DFT results

MACE-MPA-0 (machine-learned potential) run on CuIn2Te4 in I-4, No. 82 finished: elastic modulus C44 = 12.66 GPa, Voigt-Reuss-Hill Poisson ratio ν_VRH = 0.306, polycrystalline longitudinal elastic wave velocity vl = 2.487 km/s, transverse sound velocity vt of the polycrystalline aggregate = 1.315 km/s, elastic Debye temperature θD = 135.3 K
GGA-PBEsol run on YAlN2 in P3m1, No. 156 finished: B0 = 138 GPa
PW91 run on CuZnF3 in Cmcm, No. 63, at p = 16 GPa finished: mean atomic volume = 10.1 Å3/atom
Tersoff (force field) run on Si4C in Cm, +0.5% biaxial strain in the (0001) plane finished: strain energy = 0.597 meV per atom, average in-plane stress (σxx + σyy)/2 (tensile > 0) = 1.200 GPa
GGA-PBEsol run on Ca2ZrPbO6 in Fm-3m finished: calculated density = 5.582 g/cm3, average nearest-neighbor distance = 2.218 angstrom, unit cell dimension a = 8.266 angstrom, average of the 12 shortest interatomic distances from the Ca site = 2.923 angstrom
MACE-MPA-0 (machine-learned potential) run on Hf2ZrSiO8 in I-42m finished: mean atomic volume = 10.9 Å3/atom
GGA-PBEsol run on MoWN2 in P-6m2, No. 187, +2.4% biaxial (10-10) strain at constant perpendicular cell length (remark: doubtful) finished: strain energy = 31.34 meV per atom
r²SCAN run on Bi2P2S3 in R-3m, No. 166 (remark: doubtful: it includes the strain energy of another functional's geometry) finished: heat of formation = 0.18 eV per atom
GW (G0W0@PBE) run on Cs2Ge2Br3I3 in Cm, No. 8, biaxial ε∥ = -3.6%, (001) plane finished: calculated band gap = 0.18 eV
PET-OMAD-S (machine-learned potential) run on AuCd3 in Pm-3m finished: mean atomic volume = 19.1 Å3/atom [measured: AuCd3 (P63cm): volume 20.38 Å³/atom (diffraction)]
GGA-PBE run on RuNbO4 in Cmmm finished: mean atomic volume = 11.4 Å3/atom
GGA-PBEsol run on VMoN2 in P-3m1, -3% biaxial strain in the (0001) plane finished: unit cell dimension a = 2.696 angstrom, unit-cell parameter c = 5.522 angstrom, calculated density = 8.354 g/cm3, average nearest-neighbor distance = 2.054 angstrom, shortest V–X distance (X in the first shell) = 2.027 angstrom, longest V–X distance (X = first-shell neighbor) = 2.027 angstrom
r²SCAN run on CuPt-ordered Ga2PAs finished: calculated band gap = 1.16 eV [measured: Ga2PAs (alloy, F-43m): band gap 2.0 eV (300 K)]
PET-OMat-S (machine-learned potential) run on SrAlSn in P-6m2, No. 187 finished: heat of formation = -0.40 eV per atom
GGA-PBE run on GeSiO4 in P2_1, No. 4 finished: mean atomic volume = 15.9 Å3/atom
GGA-PBE run on Ti3Ru5RhAl3 in P4mm, No. 99 finished: mean atomic volume = 14.1 Å3/atom
PET-OMAD-S (machine-learned potential) run on SiSn in Iba2, No. 45 finished: mean atomic volume = 24.2 Å3/atom
r²SCAN run on W3MoSe7Te in P3m1, No. 156, uniaxial strain ∥ [1-100]: +3% finished: calculated band gap = 0.60 eV
PET-MAD-S 1.6 (machine-learned potential) run on SnSi2 in Imm2, No. 44 finished: mean atomic volume = 24.7 Å3/atom
SevenNet-0 (machine-learned potential) run on EuNb2O6 in P4/mmm, No. 123 finished: mean atomic volume = 14.3 Å3/atom
GGA-PBEsol run on TiWC in P3m1, No. 156 finished: mean atomic volume = 12.3 Å3/atom
PET-OMat-S+D3(BJ) (machine-learned potential) run on NaInS2 in R-3m, No. 166, biaxial ε∥ = +2.4%, (0001) plane finished: mean atomic volume = 21.2 Å3/atom [measured: unstrained NaInS2 (R-3m): volume 20.76 Å³/atom (diffraction)]
GGA-PBEsol run on alpha-Ga2O3 in R-3c, at 3 GPa finished: dilatation ΔV/V = -1.312 %
GFN1-xTB (tight binding) run on MoWSSe3 in P3m1, No. 156, uniaxial strain ∥ [0001]: -3% (remark: doubtful: it relaxed to a cell whose proportions differ from the given one's by over 8%) finished: hole effective mass mh* harmonically averaged over directions = 0.544 m0, strain energy = 5.297 meV per atom, axial stress under uniaxial loading (tensile positive) = -3.281 GPa
r²SCAN run on HfMo5CN5 in P3m1, No. 156 finished: mean atomic volume = 10.3 Å3/atom
PET-OMat-S+D3(BJ) (machine-learned potential) run on WMoO4 in P-6m2 finished: B0 = 135 GPa
LDA run on NdIr3B2 in P6/mmm, No. 191, uniaxial strain ∥ [11-20]: -1.2% finished: magnetization M = 0.55 μB per atom
r2SCAN+rVV10 run on VSe2, 2D form finished: near-Fermi-level density of states (DOS, window half-width ≈ 0.2 eV) = 0.374 states/eV per atom, spin polarization near EF = 8.61 %, maximum spin magnetic moment on a single atom = 1.048 Bohr magnetons
HSE06@PBE run on Mg3Zn5Te8 in Pm, No. 6 finished: calculated band gap = 2.20 eV
GGA-PBEsol run on CuFeP2O7 in C2, No. 5 finished: heat of formation = -1.78 eV per atom
r²SCAN run on Au2ZnSnSe4 in Ama2 (remark: doubtful: it includes the strain energy of another functional's geometry) finished: energy difference ΔE with respect to the I-4 ordered configuration = 55.52 meV per atom
GGA-PBEsol run on MgZrBi2 in R-3m, No. 166 finished: wavenumber of the lowest-lying optical phonon at the Brillouin zone centre (negative if imaginary) = 81.06 cm⁻¹